β-CuCNS (space group P63mc) | PBEsol | mean atomic volume: 16.6 Å³ per atom [measured: CuCNS (Pbca): volume 16.53 Å³/atom (diffraction)]